1. Ta3Mn2 (R-3m, no. 166): r2SCAN meta-GGA lowest optical phonon at the zone centre (negative if imaginary) 156.8 cm⁻¹
2. CuHg2TlTe4 (Cm, no. 8): r2SCAN meta-GGA (remark: without LO-TO splitting) top optical phonon 154 cm⁻¹
3. YNbO4 (yttrium niobate) (P2/c, no. 13): r²SCAN+D3(BJ)-ATM static permittivity 16.4
4. Pb2HfZrO6 (P1, no. 1), under an applied pressure of 6 GPa: HSE06 hybrid DFT (remark: without LO-TO splitting) top optical phonon 821 cm⁻¹
5. Ni4N (Pm-3m), -0.8% biaxial strain in the (001) plane: DFT (PBEsol) lowest optical phonon at the zone centre (negative if imaginary) 96.84 cm⁻¹
6. GaAl2P3 (I-4m2, no. 119), under an applied pressure of 1 GPa: r2SCAN meta-GGA volume 20.2 Å³ per atom
7. Ni3Pd (I4/mmm, no. 139): r2SCAN meta-GGA lowest optical phonon at the zone centre (negative if imaginary) 137.5 cm⁻¹
8. LaYO3 (lanthanum yttrium oxide) (P-3m1, no. 164): r2SCAN meta-GGA calculated smallest direct gap 4.450 eV
9. Al2PSb (R3m): GW (G₀W₀@r²SCAN) calculated smallest direct gap 1.360 eV
10. Ca3NbVO8 (Cm): N12 volume 13.7 Å³ per atom
11. MgZnO2 (I4_1/amd, no. 141), under an applied pressure of 5 GPa: PBEsol+U calculated band gap 3.49 eV [measured: MgZnO2 (alloy, P63mc): band gap = 4.5 eV (film)]
12. InGa2Al2As5 (Imm2): r2SCAN meta-GGA energy of formation -0.51 eV per atom
13. Ag2In2SeSTe2 (C2, no. 5): SevenNet-0 (machine-learned potential) volume 31.1 Å³ per atom
14. In2Al3P2Sb3 (R3m): PET-OMat-S (machine-learned potential) volume 28.6 Å³ per atom
15. LiTiIrSn (F-43m, no. 216): r2SCAN meta-GGA static permittivity 30.7
16. TaPt2Ni (I-4m2): N12 volume 14.4 Å³ per atom
17. GaAl3P3As (Pm, no. 6): DFT-LDA volume 20.6 Å³ per atom
18. Cd3Sn3Se2Te4 (C2/m, no. 12), lattice parameters set to Pb3Sn3Se2Te4 values: DFT (PBEsol) (remark: without LO-TO splitting) top optical phonon 127 cm⁻¹
19. In5As4Sb (I-4m2, no. 119), uniaxial strain ∥ [001]: +0.8%: r2SCAN meta-GGA (remark: without LO-TO splitting) top optical phonon 221 cm⁻¹
20. K2RbTlI4 (P2/m, no. 10): r2SCAN meta-GGA lowest optical phonon at the zone centre (negative if imaginary) 24.19 cm⁻¹, mean electronic relative permittivity 3.158, long-wavelength refractive index (mean over directions) 1.777
21. alpha-quartz germanium oxide (P3_121, no. 152), (0001) biaxial strain, ε∥ = +3%, ε⊥ = 0: HSE06 hybrid DFT (remark: without LO-TO splitting) top optical phonon 977 cm⁻¹ [measured: unstrained GeO2 (P3121): highest zone-centre phonon = 960 cm⁻¹ (Raman)]
22. HfVAl2 (P4/mmm, no. 123): r2SCAN meta-GGA volume 16.3 Å³ per atom
23. V2Pd (Fmmm, no. 69): HSE06 hybrid DFT lowest optical phonon at the zone centre (negative if imaginary) 55.43 cm⁻¹
24. InAl3Sb2As2 (R3m, no. 160): DFT (PBEsol) (remark: without LO-TO splitting) top optical phonon 361 cm⁻¹
25. SrMgAg2Al2 (C2/m, no. 12): PET-MAD-S 1.6 (machine-learned potential) highest zone-centre vibration of the computed cell 290.4 cm⁻¹
26. Ba4Zn4SiGePb2 (Imm2, no. 44): r2SCAN meta-GGA energy of formation -0.51 eV per atom
27. Na3LiZn2Ge2Se8 (P1, no. 1): r2SCAN meta-GGA (remark: doubtful: the cell and its end members may not have kept one structure) energy of mixing from Li2ZnGeSe4 and Na2ZnGeSe4 in the Pc structure 14.60 meV/atom
28. Cd3HgZn2TeSe5 (Cm, no. 8): r2SCAN meta-GGA hole mass (harmonic mean over directions) 0.197 m_e, highest zone-centre vibration of the computed cell 207.6 cm⁻¹, energy of mixing from Cd3HgZn2Te6 and Cd3HgZn2Se6 in the Cm structure 7.771 meV/atom
29. Ti2Pt2GeSn (R3m, no. 160): DFT-LDA mean electron mass 0.55 electron masses
30. CoCuPd8 (Cmmm, no. 65), under an applied pressure of 9 GPa: SevenNet-0 (machine-learned potential) volume 14.0 Å³ per atom
31. Au3In2Sn (R32, no. 155): HSE06 hybrid DFT volume 22.8 Å³ per atom
32. CuInS2 (copper indium sulfide) (R3m, no. 160): DFT (PBEsol) elastic constant C44 15.97 GPa, Poisson's ratio (Hill average) 0.355, longitudinal speed of sound in a polycrystal 4.573 km/s, transverse speed of sound in a polycrystal 2.167 km/s, elastic Debye temperature 264.1 K [measured: CuInS2 (roquesite, I-42d): Debye temperature = 273 K (extrapolated to 0 K)]